formula; space group; case; functional; remark; result; measured
I-AuBr; -; +2% equibiaxial strain in (110), other strain components zero; PBE+D3(BJ); -; "average nearest-neighbor distance ⟨dNN⟩ 2.437 Å; shortest Br nearest-neighbour distance 2.437 Å; longest Br–neighbour distance in the first coordination sphere 2.437 Å"; -
trigonal SnGe3; P-3m1; +4.5% equibiaxial strain in (0001), other strain components zero; GFN1-xTB (tight binding); without LO-TO splitting; highest-frequency Γ mode without LO–TO splitting 220 cm⁻¹; -
wurtzite HgTe; P63mc; biaxial ε∥ = +0.75%, (11-20) plane; PET-MAD-S 1.6+D3(BJ) (machine-learned potential); -; "strain energy 0.892 meV/atom; average in-plane normal stress (+ tensile, − compressive) 0.487 GPa"; -
trigonal ScAl3N4; P3m1; -; PBEsol; -; ε(0) 10.2; Sc0.25Al0.75N (alloy, wurtzite, P63mc): static permittivity 22 (film, along c, 300 K, capacitance-voltage)